Crystal & Symmetry & Case & Theory & Remark & Result & measured \\
\hline
SrScPd2Al & I-4m2 & - & DFT (r2SCAN) & - & a 4.292 angstrom; cell parameter along the c axis 11.81 angstrom; ρ 5.685 g cm⁻³; average nearest-neighbour interatomic distance 2.790 angstrom & - \\
CaZnGe & P6_3mc & pressure: 0.5 GPa & DFT (PBEsol) & - & a 4.327 angstrom; ρ 4.962 g cm⁻³; average nearest-neighbour interatomic distance 2.684 angstrom; mean distance between the germanium site and the 10 closest atoms 2.947 angstrom & - \\
K2N2F & C2/m & - & DFT (r2SCAN) & - & a 6.946 angstrom; unit-cell parameter b 3.781 angstrom; cell parameter along the c axis 7.548 angstrom; ρ 2.271 g cm⁻³; average nearest-neighbour interatomic distance 2.065 angstrom; mean separation ⟨d⟩ between potassium and its 8 closest neighbors 2.820 angstrom & - \\
Ba2FeTaO6 & Fm-3m & - & hybrid DFT (HSE06) & not the ground state & a 8.097 angstrom; ρ 7.600 g cm⁻³; average nearest-neighbour interatomic distance 2.174 angstrom; mean separation ⟨d⟩ between barium and its 12 closest neighbors 2.863 angstrom & - \\
ordered In0.5Al0.5P & R3m & - & DFT (r2SCAN) & - & a 4.021 angstrom; cell parameter along the c axis 39.52 angstrom; ρ 3.668 g cm⁻³; average nearest-neighbour interatomic distance 2.427 angstrom; shortest Al–neighbor distance in the first coordination shell 2.356 angstrom; maximum first-shell bond length around aluminum 2.433 angstrom & - \\
wurtzite CdTe & - & - & DFT (r2SCAN) & - & a 4.632 angstrom; cell parameter along the c axis 7.597 angstrom; ρ 5.647 g cm⁻³; average nearest-neighbour interatomic distance 2.839 angstrom; shortest Cd–neighbor distance in the first coordination shell 2.839 angstrom; maximum first-shell bond length around cadmium 2.844 angstrom & a = 4.57, c = 7.47 Å (wurtzite, 298 K), density = 5.9 g/cm³ (wurtzite, 300 K) \\
MgZnAl & Imma & - & DFT (r2SCAN) & - & a 5.209 angstrom; unit-cell parameter b 5.436 angstrom; cell parameter along the c axis 7.321 angstrom; ρ 3.738 g cm⁻³; average nearest-neighbour interatomic distance 2.752 angstrom & - \\
Rh3PtGa2 & P2/m & +3% isotropic strain within the (001) plane & DFT (r2SCAN) & - & a 4.672 angstrom; unit-cell parameter b 2.937 angstrom; cell parameter along the c axis 6.399 angstrom; ρ 12.32 g cm⁻³; average nearest-neighbour interatomic distance 2.552 angstrom; shortest Pt–neighbor distance in the first coordination shell 2.621 angstrom & - \\
Ba2Cu2Cd2S5 & C2/m & [001] axis strained uniaxially by +2% & DFT (r2SCAN) & - & a 14.71 angstrom; unit-cell parameter b 4.092 angstrom; cell parameter along the c axis 9.390 angstrom; ρ 5.077 g cm⁻³; average nearest-neighbour interatomic distance 2.529 angstrom; shortest Cu–neighbor distance in the first coordination shell 2.286 angstrom & - \\
CaSiTeO6 & P-6c2 & - & DFT (r2SCAN) & - & a 4.909 angstrom; cell parameter along the c axis 10.28 angstrom; ρ 4.518 g cm⁻³; average nearest-neighbour interatomic distance 1.878 angstrom; shortest Te–neighbor distance in the first coordination shell 1.921 angstrom; maximum first-shell bond length around tellurium 1.921 angstrom & - \\
ordered Ta0.5Nb0.5As0.5P0.5 & Pc & +0.5% isotropic strain within the (010) plane & DFT (r2SCAN) & - & a 4.826 angstrom; unit-cell parameter b 4.784 angstrom; cell parameter along the c axis 6.295 angstrom; ρ 9.391 g cm⁻³; average nearest-neighbour interatomic distance 2.565 angstrom; shortest P–neighbor distance in the first coordination shell 2.556 angstrom & - \\
diamond-cubic Ge & Fd-3m & - & DFT (r2SCAN) & - & a 5.675 angstrom; ρ 5.279 g cm⁻³; average nearest-neighbour interatomic distance 2.457 angstrom; mean separation ⟨d⟩ between germanium and its 4 closest neighbors 2.457 angstrom & a = 5.646 Å (298 K), density = 5.323 g/cm³ (at STP) \\
K2HgSnSe4 & I-42m & - & hybrid DFT (HSE06) & - & a 8.190 angstrom; cell parameter along the c axis 7.060 angstrom; ρ 5.003 g cm⁻³; average nearest-neighbour interatomic distance 2.795 angstrom; shortest Hg–neighbor distance in the first coordination shell 2.725 angstrom; maximum first-shell bond length around mercury 2.725 angstrom & a = 8.068, c = 6.95 Å (diffraction); K2HgSnSe4 (tetragonal): density = 5.256 g/cm³ (calculated from X-ray cell) \\
Hf3PtSe8 & P-3m1 & +0.8% isotropic strain within the (0001) plane & r²SCAN+D3(BJ) & - & a 3.767 angstrom; cell parameter along the c axis 23.99 angstrom; ρ 7.673 g cm⁻³; average nearest-neighbour interatomic distance 2.634 angstrom; shortest Pt–neighbor distance in the first coordination shell 2.522 angstrom; maximum first-shell bond length around platinum 2.522 angstrom & - \\
ordered Mg0.5Zn0.5S0.75Te0.25 & Amm2 & pressure: 1 GPa & hybrid DFT (HSE06) & - & a 4.006 angstrom; unit-cell parameter b 8.105 angstrom; cell parameter along the c axis 11.44 angstrom; ρ 3.606 g cm⁻³; average nearest-neighbour interatomic distance 2.422 angstrom; shortest S–neighbor distance in the first coordination shell 2.373 angstrom & - \\
Ga2AlP2As & Cm & -0.8% uniaxial strain along [100] & DFT (r2SCAN) & - & a 20.15 angstrom; unit-cell parameter b 3.922 angstrom; cell parameter along the c axis 6.766 angstrom; ρ 3.988 g cm⁻³; average nearest-neighbour interatomic distance 2.375 angstrom; shortest Al–neighbor distance in the first coordination shell 2.363 angstrom & - \\